First-principles data

r²SCAN+D3(BJ) predicts that SnTiS2Se2 [P-1, No. 2] has a volume of 23.1 Å³/atom.
PBEsol predicts that CaAuGa6 [P4/mmm, No. 123] has a volume of 19.6 Å³/atom.
HSE06 gives ZrRhAl5 [P4/mmm, No. 123] a volume of 16.8 Å³/atom.
PET-OMat-S (machine-learned potential) predicts that Cr2Au5Si [Pbam, No. 55] (remark: not the ground state) has a volume of 17.0 Å³/atom.
SevenNet-0 (machine-learned potential) predicts that LaYFe2CSi2 [Cm, No. 8] (uniaxially strained by +2.4% along [010]) has a volume of 16.6 Å³/atom.
PBEsol gives Ti7InN2 [Fm-3m, No. 225] a volume of 14.2 Å³/atom.
HSE06 gives In2GaBP4 [P1, No. 1] a volume of 20.2 Å³/atom.
r²SCAN gives silicon [C2/m, No. 12] (+2.4% (010) biaxial strain) a volume of 21.8 Å³/atom. Measurements on unstrained Si (Fd-3m) find a volume of 20.02 Å³/atom (300 K, diffraction).
rSCAN gives ZrTiPt2Si2 [P-4m2, No. 115] a volume of 17.9 Å³/atom.
HSE06 predicts that Cs2GeCl5Br [I4mm] has a volume of 32.9 Å³/atom.
PBEsol gives CuO2F [C2221, No. 20] a volume of 10.4 Å³/atom.
r²SCAN gives VAu3 [I4/mmm, No. 139] (remark: not the ground state) a volume of 16.9 Å³/atom.
MACE-MPA-0 (machine-learned potential) predicts that molybdenum dioxide [C2/m, No. 12] has a volume of 13.1 Å³/atom. Experimentally, MoO2 (P21/c) has a volume of 10.96 Å³/atom (diffraction).
MACE-MPA-0 (machine-learned potential) predicts that CsYCl2Br2 [R3m, No. 160] has a volume of 35.3 Å³/atom.
r²SCAN predicts that Cu3Ag3Sn2In2 [Pm] has a volume of 18.8 Å³/atom.
PBEsol gives CaPdSn6 [P4/mmm] a volume of 27.2 Å³/atom.
r²SCAN+D3(BJ) predicts that HfSn2SSe5 [P3m1, No. 156] (uniaxially strained by -1.5% along [1-100]) has a volume of 25.2 Å³/atom.
r²SCAN gives Fe2TeSeS2 [Pm, No. 6] (pressurized to 4 GPa) a volume of 15.9 Å³/atom.
r²SCAN+D3(BJ) gives HRhS2 [Pmn21, No. 31] (-1.6% (010) biaxial strain) a volume of 15.4 Å³/atom.
HSE06 gives Na2AgAuTe2 [P-6m2, No. 187] a volume of 27.0 Å³/atom.
LDA predicts that TlNbF8 [Amm2, No. 38] (remark: doubtful: it relaxed to a cell whose proportions differ from the given one's by over 8%) has a volume of 12.6 Å³/atom.
MACE-MPA-0 (machine-learned potential) gives HfSiO4 [F-43m] (+2.4% uniaxial strain along [110]) a volume of 23.5 Å³/atom. As measured, unstrained HfSiO4 (I41/amd) has a volume of 10.73 Å³/atom (diffraction).
PET-OMat-S (machine-learned potential) predicts that NbSn [R-3m] has a volume of 20.5 Å³/atom.
LDA gives CuRh2Se4 [Fd-3m] a volume of 18.6 Å³/atom.